Task: estimate the hybrid DFT (HSE06) result for trigonal Fe$_{2}$Al$_{3}$ (P-3m1, #164) (on the lattice of Fe2Ga3).
Answer: computed VBM–CBM gap 0.00 eV

Task: estimate the hybrid DFT (HSE06) result for triclinic KYIn$_{2}$I$_{5}$Cl (P1, #1).
Answer: computed VBM–CBM gap 3.49 eV

Task: estimate the WC result for rhombohedral Ga$_{3}$AlO$_{6}$ (R-3, #148).
Answer: computed VBM–CBM gap 3.05 eV
In experiments on Al0.5Ga1.5O3 (alloy, monoclinic beta, C2/m), the band gap is 5.15 eV (film, XPS energy loss onset).

Q: What does vdW-DF-cx give for cubic La$_{6}$Al$_{2}$O (Fm-3m, #225)?
A: The computed VBM–CBM gap is 0.00 eV.